DFT results

CuAl2-type NiZr2 by DFT (r2SCAN) → volume 18.3 Å³ per atom [experimental value: volume 18.47 Å³/atom (diffraction)]
HfZr4 (I4/m) by r²SCAN+SOC → density of states within about 0.2 eV of the Fermi level 1.418 states/eV per atom
ruthenium metal (Pm-3n) by PBEsol+DMFT → largest lasting moment of a d shell in the paramagnet 0.216 μB, largest instantaneous moment of a d shell 1.611 μB, mass enhancement of the quasiparticles 1.293
Ga2AlP2As (I-4m2) by DFT (PBEsol) → transverse speed of sound in a polycrystal 3.437 km/s, elastic Debye temperature 411.8 K